- TiNbMoCo [Imm2]: DFT (LDA) density of electronic states g(E) within roughly 0.2 eV on either side of the Fermi level 1.159 states/eV per atom, average band velocity magnitude at E_F 2.824 10⁵ m/s
- scheelite-type YVO4 [I41/a], Ge substituting for V, 12.5% Ge: HISS calculated largest gap near E_F 4.421 eV, calculated gap between the highest occupied and lowest unoccupied levels 0.369 eV, total magnetic moment per cell 1 μB, maximum local spin moment 0.208 μB; vs observed: undoped YVO4 (I41/amd): band gap = 3.78 eV (optical absorption)